TlSrAsO4 [No. 19] by DFT (r2SCAN) -> formation enthalpy -2.00 eV per atom
MgGa2SnAs4 [I-42m], (102) surface by RPBE (remark: on (102), N next to Ga, H to As) -> DFT-RPBE NH3 dissociation barrier starting from the gas-phase molecule 0.32 eV, activation barrier E_a for NH3(ads) dissociation calculated with the RPBE functional 1.20 eV, NH3 dissociation TS energy (RPBE) 0.325 eV, final-state energy E_FS for NH3 dissociation (adjacent fragments, RPBE) 0.15 eV
Sr2SnBi2 (1 2 1) surface [No. 71] by DFT (r2SCAN) -> γ_surf 0.41 J/m^2
B2 LuZn (1 1 0) surface by DFT (r2SCAN) -> E_vac − E_F 3.83 eV
C6ON4 [No. 14] by DFT (r2SCAN) -> ion-clamped dielectric constant (r²SCAN) 2.53
Fe3Ni6Ga [No. 65] by DFT (r2SCAN) -> density 8.75 g cm⁻³, decomposition energy ΔE_d (compound minus competing phases) 28 meV/atom, cohesive energy 4.63 eV per atom, DOS at the Fermi level 0.56 per eV per atom
orthoenstatite-type MgGeO3 by DFT (r2SCAN) -> V/N 11.3 Å^3/atom [measured: MgGeO3 (C2/c): volume = 10.88 Å³/atom (293 K, diffraction)]
KMgSb [P4/nmm] by DFT (r2SCAN) -> shear elastic modulus 16 GPa, elastic modulus 40 GPa
MgPt2Ga2 [P-3m1], (11-20) surface by DFT (r2SCAN) -> γ_surf 1.10 J/m^2
defect chalcopyrite CdGa2Te4 [I-4] by r2SCAN+rVV10 -> density 5.66 g cm⁻³, decomposition energy ΔE_d (compound minus competing phases) -16 meV/atom, cohesive energy 2.93 eV per atom [measured: density = 5.63 g/cm³ (defect chalcopyrite, 298 K)]
SmNbRu2 [No. 123] by DFT (r2SCAN) -> formation enthalpy -0.29 eV per atom
Th2Cu [No. 140] by DFT (r2SCAN) -> V/N 25.5 Å^3/atom [measured: volume = 26.00 Å³/atom (diffraction)]